Calculated properties

Ga2In3N5 (Cm), S_N (site 2 of 5), 1 out of 15 | DFT-r2SCAN | computed energy gap between occupied and unoccupied states 0.000 eV
La2CuO4 (Cmce), Cr substituting for Cu, 1 in 4 | DFT-HSE06 | electronic density of states near the Fermi level (within about 0.4 eV) 0.057 states/eV per atom | spin polarisation in the vicinity of the Fermi level -17.87 % | total magnetization of the cell 2.912 μB | highest spin magnetic moment among all atomic sites 2.533 μB
Pt6Ge3Si(010) slab (Amm2), film 3.5 angstroms in thickness | r2SCAN+SOC | ionisation energy 5.08 eV
Nb3Ta4N7 (P-6m2) | DFT-PBEsol | ΔEf -1.33 eV/atom
Al2MgGeO6(010) slab (C2/c), film 10.2 angstroms in thickness | DFT-PBEsol | conduction band minimum below the vacuum level 3.86 eV
Ir2RhGa4 (I4/mmm), Ru substituting for Rh, 1 in 4 | DFT-HSE06 | electronic density of states near the Fermi level (within about 0.4 eV) 0.303 states/eV per atom
Ni2Hf2SiGe3 (Pm) | DFT-PBEsol | ρ 9.858 g/cm3 | mean nearest-neighbour distance 2.388 Å | mean Si–neighbor distance (3 nearest neighbors) 2.293 Å | mean Ge–neighbor distance (3 nearest neighbors) 2.350 Å
Sc2Ni3Zn (P63/mmc), (10-10) surface, 4.3 Å film | optB88-vdW (remark: doubtful: it includes the strain energy of another functional's geometry) | γ_surf 2.06 J m-2
SnPbO3(100) slab (C2/m), film 12.6 angstroms in thickness | vdW-DF2 | computed band gap Eg 2.26 eV [lab value: bulk SnPbO3 (Fd-3m): band gap = 2.8 eV (powder, UV-vis diffuse reflectance)]
rhombohedral LaGaO3 (R-3c), Ru substituting for Ga, 1 in 8 | BLYP | total magnetization of the cell 1 μB | highest spin magnetic moment among all atomic sites 0.724 μB
In2Y6C (Fm-3m) | MS1 | electronic density of states near the Fermi level (within about 0.4 eV) 0.673 states/eV per atom
MnYGe (Pnma), neutral V_Ge, simulation box of 24 atoms | r2SCAN+rVV10 | electronic density of states near the Fermi level (within about 0.4 eV) 0.672 states/eV per atom | spin polarisation in the vicinity of the Fermi level -0.47 % | total magnetization of the cell 0.105 μB | highest spin magnetic moment among all atomic sites 4.058 μB
Al5Cu3(100) slab (C2/m), film 13.9 angstroms in thickness | DFT-r2SCAN (remark: doubtful) | electronic density of states near the Fermi level (within about 0.2 eV) 0.334 states/eV per atom
RhCoF6 (R-3) | PBEsol+SOC | electronic density of states near the Fermi level (within about 0.2 eV) 0.694 states/eV per atom | highest spin magnetic moment among all atomic sites 2.849 μB | maximum absolute m_orb over all atomic sites 0.223 μB
ScSeCl, neutral V_Se in a sheet, simulation box of 36 atoms | DFT-r2SCAN | thickness between the outermost atoms 5.500 Å | mean radial shift ⟨Δr⟩ of the defect's first neighbours (negative if inward) 0.110 Å | maximum host-atom displacement 0.153 Å
CuAg6Au5 (Immm), neutral V_Au (site 3 of 3), relative to the pure elements, supercell of 36 atoms | DFT (LDA) (remark: doubtful: it includes the strain energy of another functional's geometry) | E_form 1.79 eV
ZnMgSiO4 (P2/m) | SevenNet-0+D3(BJ) (machine-learned potential) | volume 9.0 Å³ per atom
Cd3Zn4Te7 (P1), Sb substituting for Te (site 3 of 7), 1 in 14 | DFT-r2SCAN | computed maximum bandgap in the neighbourhood of the Fermi energy 1.177 eV | computed energy gap between occupied and unoccupied states 0.000 eV
AlIn7P4As4 (Cmm2), neutral P_As (next to 4 In), simulation box of 32 atoms | DFT-r2SCAN | mean radial shift ⟨Δr⟩ of the defect's first neighbours (negative if inward) -0.057 Å | maximum host-atom displacement 0.059 Å
NiCo4, (110)-oriented film, t_film ≈ 8 Å, surface ∥ parent {210}_cubic, outermost Co → Cu | PBEsol+DMFT | highest long-lived on-site d-electron moment in the paramagnetic (PM) phase 1.327 μB | maximum equal-time d-shell moment 1.750 μB | ratio of the quasiparticle effective mass to the band mass 2.799
Y3LaO6 (R3), neutral V_La, relative to the pure elements, supercell of 70 atoms | SevenNet-0 (machine-learned potential) | E_form 10.35 eV
NiPt2Si4 (R-3m), neutral V_Si (9-fold site), relative to the pure elements, supercell of 28 atoms | DFT-r2SCAN | E_form 1.71 eV
AlInS3 (Cmc2_1) | TM | mh* (harmonic average over directions) 1.047 m₀
IrBaO3(11-20) slab (P6_3mc), film 11.4 angstroms in thickness | DFT-HSE06 | electronic density of states near the Fermi level (within about 0.2 eV) 0.146 states/eV per atom